We ran HSE06 hybrid DFT on Na2MnSnS4 [I-4] (remark: doubtful: it relaxed to a cell whose proportions differ from the given one's by over 8%) and found that its heat of formation is -1.01 eV per atom. When monoclinic Hg2Zn2Se3Te [Cm] is calculated with r2SCAN meta-GGA, the minimum first-shell distance around Se is 2.434 angstrom and the distance from selenium to the furthest atom in its first coordination sphere is 2.676 angstrom. We ran r2SCAN meta-GGA on Ta2PdRu5Si4 [I4/mmm] and found that its volume is 13.7 A^3/atom. We ran RPA@r²SCAN on trigonal Al4N3P [P3m1] and found that its heat of formation is -1.15 eV per atom. When BaNbSbO6 [Cm] is calculated with DFT (PBEsol), the volume is 15.8 A^3/atom. When Ga3B2P5 [Imm2] is calculated with DFT (PBEsol), the hole effective mass (harmonic mean over directions) is 0.244 m₀, the shear modulus (VRH average) is 76.83 GPa, the isotropic Young's modulus in the Voigt–Reuss–Hill (VRH) scheme is 186.8 GPa, the polycrystalline Poisson's ratio ν (Hill average) is 0.216 and the hardness (Vickers, empirical estimate) is 11.60 GPa. When monoclinic Lu3ScHf2C4 [C2] is calculated with PET-MAD-S 1.6 (machine-learned potential), the shear sound speed (polycrystalline) is 2.914 km s⁻¹ and the elastic Debye temperature θD is 377.8 K. We ran SevenNet-l3i5+D3(BJ) (machine-learned potential) on monoclinic YScNb2O8 [P2] and found that its heat of formation is -3.06 eV per atom. We ran PBEsol+DMFT on orthorhombic NbAl [Cmmm] and found that its maximum long-time d-shell magnetic moment in the paramagnetic phase is 0.100 μB, its max. instantaneous d moment is 1.723 μB and its effective mass enhancement is 1.099. In the lab, unstrained Bi2Te3 (R-3m) shows a smallest direct gap of 0.18 eV. When rhombohedral Bi2Te3 (uniaxial [11-20] strain of +3%, laterally clamped) is calculated with HSE06+D3(BJ), the computed Eg^dir is 0.521 eV, the strain energy per atom is 7.400 meV atom⁻¹ and the uniaxial stress (+ tensile, − compressive) is 2.351 GPa. Experiment gives unstrained Cu3Sn (Pmmn) a volume of 14.05 Å³/atom (diffraction). When ε-Cu3Sn [Pmmn] (ε_biax = -1.2% in the (010) plane) is calculated with DFT (PBEsol), the volume is 13.7 A^3/atom. We ran DFT (PBEsol) on InAl2P2As [P3m1] (+4.5% biaxial strain in the (10-10) plane) and found that its strain energy per atom is 38.80 meV atom⁻¹ and its average in-plane stress (tensile positive) is 5.789 GPa. When trigonal GaAlBP3 [P3m1] is calculated with rSCAN, the electron effective mass m* is 0.37 m₀. When Nb3Mo (alloy, Im-3m) is measured, the Debye temperature is 305 K (calorimetric, low-temperature specific heat). We ran DFT (PBEsol) on orthorhombic Nb3Mo [Immm] and found that its shear sound speed (polycrystalline) is 2.278 km s⁻¹ and its elastic Debye temperature θD is 298.9 K. When IrNi3 [Pm-3m] is calculated with BLYP (remark: doubtful), the average Fermi velocity is 2.438 10⁵ m/s. We ran HSE06 hybrid DFT on trigonal Ce2N2Te [P-3m1] (remark: without LO-TO splitting) and found that its highest Γ-point phonon frequency is 490 cm^-1.